ordered SnSe₀.₂₅S₀.₇₅ in Pm, #6 (-1.2% biaxial strain in the (010) plane) was studied in N12, where its average volume per atom equals 24.3 Å³ per atom.

Within r2SCAN, Pd3TeSe5 in R3 is found to have an average volume per atom of 21.2 Å³ per atom.

HfIr₆Sn in Cmmm, #65 (P4/mmm order) was studied in PBEsol, where its average volume per atom equals 15.2 Å³ per atom.

Hf2PtS2Se4 in Cm was studied in MACE-MPA-0+D3(BJ) (machine-learned potential), where its average volume per atom equals 22.3 Å³ per atom.

Within r2SCAN+D3(BJ), C₁₂H₁₆Cl₂CuN₄O₈ in P1̄, #2 is found to have an average volume per atom of 9.5 Å³ per atom. In the lab, it shows a volume of 10.03 Å³/atom (296 K, diffraction).

Within HSE06+D3, magnesium indium selenide in R3̄m, #166 is found to have an average volume per atom of 27.4 Å³ per atom.

Within r2SCAN-L, Ru₂B₃ in P6₃/mmc, #194 (at 15 GPa) is found to have an average volume per atom of 9.0 Å³ per atom. Experimentally, Ru2B3 (P63/mmc) at ambient pressure has a volume of 9.36 Å³/atom (diffraction).

Within PBEsol, Gd₃SbO₇ in Cmcm, #63 is found to have an average volume per atom of 13.6 Å³ per atom.

Within PBEsol, In₂AlN₂As in P3m1, #156 (+2% biaxial strain in the (0001) plane) is found to have an average volume per atom of 17.8 Å³ per atom.

Within PBEsol, MoWTl2O8 in Pmmm is found to have an average volume per atom of 13.3 Å³ per atom.

Ni₅Al₆ in Immm, #71 (-1% biaxial strain in the (001) plane) was studied in PET-OMat-S (machine-learned potential), where its average volume per atom equals 12.6 Å³ per atom.

Mg₂Sc₆O in Fm3̄m, #225 (at 3 GPa) was studied in PET-OMAD-S (machine-learned potential), where its average volume per atom equals 19.3 Å³ per atom.

Within PBEsol, RhAg₇ in Fm3̄m, #225 is found to have an average volume per atom of 16.2 Å³ per atom.

Within PBEsol, Sc₂CoNiZn₂ in Pmma, #51 is found to have an average volume per atom of 14.4 Å³ per atom.

Ti8SnGeN4O2 in Imm2 (-1.2% biaxial strain in the (001) plane) was studied in PBEsol, where its average volume per atom equals 11.2 Å³ per atom.

LaRhPdSbAs in P4/nmm, #129 was studied in r2SCAN, where its average volume per atom equals 20.7 Å³ per atom.

Within HSE06, ilmenite cadmium metastannate is found to have an average volume per atom of 13.1 Å³ per atom.

SrCuO₆I in P3̄1c, #163 was studied in PET-OMat-S (machine-learned potential), where its average volume per atom equals 14.2 Å³ per atom.

Rb₃CrO₄ in I4̄2m, #121 was studied in CHGNet 0.3.0 (machine-learned potential), where its average volume per atom equals 21.6 Å³ per atom.

Cd₄ZnS₄Te in Imm2, #44 was studied in WC, where its average volume per atom equals 25.5 Å³ per atom.

Within PBEsol, TiV₂CrN₄ in Imma, #74 (Imma order with 46% unlike pairs) is found to have an average volume per atom of 8.7 Å³ per atom.

Ge₂SnSiO₈ in Pmmm, #47 (+1% uniaxial strain along [001]) was studied in PBEsol, where its average volume per atom equals 9.8 Å³ per atom.

Sc₄ZrFe₅ in P4/mmm, #123 (at 2 GPa) was studied in PBEsol, where its average volume per atom equals 14.5 Å³ per atom.

HgZn3S3Te in P3m1 was studied in PBEsol, where its average volume per atom equals 22.9 Å³ per atom.